Calculated properties

## Mg$_2$CdN$_2$ (I4/mmm)
PET-OMAD-S (machine-learned potential) results
min. optical phonon freq. at Γ (imag. as negative): 137.4 cm^-1

## paratellurite (TeO$_2$), Ru dopant on a Te site (RuTe), 1-in-8 replacement
r²SCAN+rVV10 results
net spin magnetization integrated over the cell: 2 Bohr magnetons

## HgSn$_3$SbP (010) surface (P2$_1$/m), 6.0-Å-thick slab
PBEsol results
γ$_{surf}$: 0.40 J/m2

## orthorhombic LaYO3 (Pnma), Ba substituting for Y, 25% Ba
PBEsol results
net spin magnetization integrated over the cell: 1 Bohr magnetons
highest spin moment of any atom: 0.411 Bohr magnetons

## SrRuGa (101) surface (P4/nmm), 15.1-Å-thick slab
PBEsol results
electron work function: 3.80 eV

## Ti$_2$CrPt$_9$ (P4/mmm), W dopant on a Cr site (WCr), 1-in-4 replacement
r2SCAN results
lattice constant a: 3.919 Å
lattice parameter c: 11.76 Å
average distance from the dopant site to its 12 nearest neighbors: 2.758 Å
volume change per atom: 0.339 %

## TmPtP (11$\bar{2}$0) surface (P$\bar{6}$m2), 4.1-Å-thick slab
PBEsol results
net magnetization: 0.50 Bohr magnetons per atom

## Ta$_2$RuFe$_3$ (10$\bar{1}$0) surface (P6$_3$/mmc), 8.2-Å-thick slab
PBEsol results
net magnetization: 0.60 Bohr magnetons per atom

## YNiAl$_3$ (Pnma)
PBEsol results
formation enthalpy: -0.61 eV atom⁻¹
experimental value: formation enthalpy = -299 kJ/mol, or -0.6198 eV/atom (high-temperature direct synthesis calorimetry)

## AlB2-type ZrB$_2$, Nb dopant on a Zr site (NbZr), 1-in-8 replacement
TM results
remark: doubtful: it includes the strain energy of another functional's geometry
ΔE$_{sub}$: 0.81 eV

## SrMnF$_5$ (C2/c)
PBEsol results
remark: not the ground state
highest spin moment of any atom: 3.308 Bohr magnetons

## RuBiO$_4$ (001) surface (P2$_1$/c), 7.3-Å-thick slab
HSE06 results
IP: 5.50 eV

## ScSe (P$\bar{6}$m2), I dopant on a Se site (ISe), 1-in-18 replacement
r2SCAN results
ΔE$_{sub}$: 1.85 eV

## ZrS$_2$I$_2$, Cl dopant on an I site (ClI) in a sheet, 1-in-12 replacement
PBEsol results
IP: 6.05 eV

## YSc2Pd4Zn (R-3m), (11-20) surface, 6.8 Å film
r2SCAN results
electron work function: 3.62 eV

## ZrRuPdGa (I-4m2), neutral Ru-on-Pd antisite, 32-atom cell
rev-vdW-DF2 results
density of states N(E) averaged over approximately E$_F$ ± 0.4 eV: 0.379 states/eV per atom

## Ag$_2$NiGaF$_8$ (010) surface (Cmmm), 11.1-Å-thick slab
HSE06 results
IP: 7.90 eV

## YSi$_3$ (I4/mmm), Sn dopant on a Si site (SnSi) (site 2 of 2), 1-in-24 replacement
HSE06 results
remark: doubtful: it includes the strain energy of another functional's geometry
ΔE$_{sub}$: 0.66 eV

## MgCu$_2$SiTe$_3$S (Pc)
r2SCAN results
remark: doubtful
hole conductivity effective mass (directional harmonic mean): 0.494 m_0

## KHS (Pmc2$_1$), P dopant on a S site (PS) (site 2 of 2), 1-in-8 replacement
DD-RSH-CAM results
calculated energy separation between the highest filled and lowest empty states: 4.038 eV
net spin magnetization integrated over the cell: 1 Bohr magnetons

## ScMnGe (I4/mmm)
r2SCAN results
lattice constant a: 3.908 Å
lattice parameter c: 14.06 Å

## ReWCr$_{10}$ (P$\bar{1}$)
SCAN+rVV10 results
remark: doubtful: it includes the strain energy of another functional's geometry
WCr$_5$–ReCr$_5$ mixing energy (C2/m endmembers as reference): -1.764 meV/atom

## IrB, (100) surface slab, roughly 8 Å in thickness, outermost Ir sites occupied by Co
TM results
electron work function: 4.99 eV

## MgCuAs (10$\bar{1}$0) surface (P6$_3$mc), 17.7-Å-thick slab
LDA results
calculated bandgap energy: 0.00 eV